DFT results

At the optB86b-vdW level, tetragonal SrTlF5 [P4/mmm, no. 123] shows a mean atomic volume of 13 Å³ per atom.
According to r²SCAN, Rb2MgGe4 [F-43m] has a mean atomic volume of 31 Å³ per atom.
At the r²SCAN level, monoclinic SnTaK3As4 [P21, no. 4] shows a mean atomic volume of 33 Å³ per atom.
According to r²SCAN, trigonal GaZnNi2Ge [P3m1, no. 156] has a mean atomic volume of 14 Å³ per atom.
According to r2SCAN+U, Fe2O3 [P42/m] has a mean atomic volume of 16 Å³ per atom. Experiment gives Fe2O3 (R-3c) a volume of 10.04 Å³/atom (diffraction).
According to r²SCAN, monoclinic Cr2HgLi2O8 [C2/m, no. 12] has a mean atomic volume of 12 Å³ per atom.
According to r²SCAN, tetragonal VLiF3 [I4122, no. 98] has a mean atomic volume of 16 Å³ per atom.
At the r2SCAN+rVV10 level, alpha-MoO3 [Pnma, no. 62] shows a mean atomic volume of 12 Å³ per atom. When it is measured, the volume is 12.69 Å³/atom (diffraction).
According to r²SCAN, SrCrAs [P63/mmc] has a mean atomic volume of 25 Å³ per atom.
According to HSE06, chalcopyrite TlAgSe2 [I-42d] has a mean atomic volume of 29 Å³ per atom. Experiment gives TlAgSe2 (P-31m) a volume of 28.01 Å³/atom (diffraction).
At the PBE level, hexagonal NaK2Sb [P6/mmm, no. 191] shows a mean atomic volume of 51 Å³ per atom.
At the r²SCAN level, PtIrF8 [P2] shows a mean atomic volume of 13 Å³ per atom.
At the r²SCAN level, tetragonal Fe2OI2 [I4/mmm, no. 139] shows a mean atomic volume of 24 Å³ per atom.
According to PBE, SrNd2Se4 [I-42d] has a mean atomic volume of 27 Å³ per atom.
At the r2SCAN+U level, CaCo2O4 [P2/m] (no spin) shows a mean atomic volume of 11 Å³ per atom.
At the r2SCAN+rVV10 level, monoclinic Au4Tl3Te3 [P21/m, no. 11] shows a mean atomic volume of 28 Å³ per atom.
According to r²SCAN, orthorhombic AlNaSiO4 [Pnma, no. 62] has a mean atomic volume of 9 Å³ per atom. Experimentally, AlNaSiO4 (P32) has a volume of 13.44 Å³/atom (300 K, diffraction).
According to PBE, tetragonal Co3Fe4O2 [I4/mmm, no. 139] has a mean atomic volume of 11 Å³ per atom.
According to r2SCAN+rVV10, tetragonal V2BaSb2 [I4/mmm, no. 139] (NSP calculation) has a mean atomic volume of 25 Å³ per atom.
At the r²SCAN level, cubic Nb3KO8 [Pm-3m, no. 221] shows a mean atomic volume of 11 Å³ per atom. Experimentally, Nb3KO8 (Cmcm) has a volume of 14.91 Å³/atom (diffraction).
According to r²SCAN, triclinic NaB2CO5 [P1, no. 1] has a mean atomic volume of 14 Å³ per atom.
At the r2SCAN+U level, ScZr2V2F15 [R3c] shows a mean atomic volume of 16 Å³ per atom.
At the r²SCAN level, orthorhombic AlHTe [Immm, no. 71] shows a mean atomic volume of 32 Å³ per atom.
At the r2SCAN+rVV10 level, monoclinic AsF [P21/m, no. 11] shows a mean atomic volume of 18 Å³ per atom.